First-principles data

[HSE06+D3] InSiTe3 (P-31m, #162), -1.6% uniaxial strain along [1-100]: mean atomic volume = 31.2 Å³/atom
[PET-MAD-S 1.6 (machine-learned potential)] Sr2YScPt4Zn2 (C222): mean atomic volume = 22.0 Å³/atom
[SevenNet-0 (machine-learned potential)] Hf3Mn2Pd (P4/mmm, #123): mean atomic volume = 16.6 Å³/atom
[MACE-MPA-0 (machine-learned potential)] MnRh2Al3 (P4/mmm, #123), +3% biaxial strain in the (110) plane: mean atomic volume = 13.9 Å³/atom
[DFT-r2SCAN] Zr2N2O (C2/m): mean atomic volume = 14.7 Å³/atom
[DFT-HSE06] TiTaMnNi (F-43m, #216), +1% biaxial strain in the (001) plane: mean atomic volume = 13.7 Å³/atom
[DFT-PBEsol] alpha-GeTe (R3m): mean atomic volume = 26.2 Å³/atom; vs experiment: GeTe (Fm-3m): volume = 27.27 Å³/atom (diffraction)
[TPSS] LuScGe2 (Amm2): mean atomic volume = 19.1 Å³/atom
[AM05] WCuAl (P4/nmm, #129): mean atomic volume = 13.9 Å³/atom
[GFN1-xTB (tight binding)] Ag6Al (C2/m, #12) (remark: doubtful: it relaxed to a cell whose proportions differ from the given one's by over 8%): mean atomic volume = 18.5 Å³/atom
[PET-MAD-S 1.6 (machine-learned potential)] LaAuN (P4/nmm, #129): mean atomic volume = 18.2 Å³/atom
[DFT-PBEsol] ZrAgAl2 (P4/mmm, #123): mean atomic volume = 17.3 Å³/atom
[DFT-r2SCAN] Y2LuAlO (P4/mmm, #123): mean atomic volume = 20.5 Å³/atom
[PET-OMat-S (machine-learned potential)] Mo2NiSi2 (P4/mbm, #127): mean atomic volume = 13.4 Å³/atom
[DFT-r2SCAN] TiSi2C3 (P63mc): mean atomic volume = 11.2 Å³/atom
[DFT-r2SCAN] cubic spinel cadmium indate, +1.2% biaxial strain in the (111) plane: mean atomic volume = 14.1 Å³/atom; vs experiment: unstrained CdIn2O4 (Fd-3m): volume = 13.75 Å³/atom (diffraction)
[DFT-HSE06] NbPd (P4/mmm): mean atomic volume = 15.9 Å³/atom
[MACE-MPA-0 (machine-learned potential)] BaSe3 (P-421m): mean atomic volume = 29.5 Å³/atom; vs experiment: volume = 28.15 Å³/atom (diffraction)
[DFT-r2SCAN] M-yttrium tantalate (C2/c, #15), +3% uniaxial strain along [100]: mean atomic volume = 12.4 Å³/atom; vs experiment: unstrained YTaO4 (P2/c): volume = 12.21 Å³/atom (diffraction)
[DFT-r2SCAN] SrAl2Te2Se2 (Pnc2, #30): mean atomic volume = 30.6 Å³/atom
[DFT-PBEsol] W2VSi2Ge (Cmmm, #65): mean atomic volume = 14.1 Å³/atom
[DFT-PBEsol] MgZn2SbAs (C2/m): mean atomic volume = 20.9 Å³/atom
[PET-OMAD-S (machine-learned potential)] MgZnSi (F-43m): mean atomic volume = 17.5 Å³/atom
[PET-OMat-S (machine-learned potential)] NbTiMn4 (F-43m): mean atomic volume = 13.0 Å³/atom
[HISS] Ca2SnSe2S2 (Pbam, #55): mean atomic volume = 24.3 Å³/atom
[optB86b-vdW] HfTaB4 (Immm, #71): mean atomic volume = 9.5 Å³/atom
[DFT-PBEsol] LuPd2Ag (P4/mmm, #123): mean atomic volume = 16.8 Å³/atom
[PET-MAD-S 1.6 (machine-learned potential)] ScIrPtSn (I-4m2, #119): mean atomic volume = 16.9 Å³/atom
[GFN1-xTB (tight binding)] NbCo3Si4 (R3, #146): mean atomic volume = 12.8 Å³/atom
[OFR2] Al4SbAs3 (Pm-3m, #221): mean atomic volume = 19.5 Å³/atom
[SevenNet-0 (machine-learned potential)] LuFCl2 (C2/c, #15): mean atomic volume = 19.8 Å³/atom
[GAM] Tl2HfBr6 (C2/m): mean atomic volume = 36.4 Å³/atom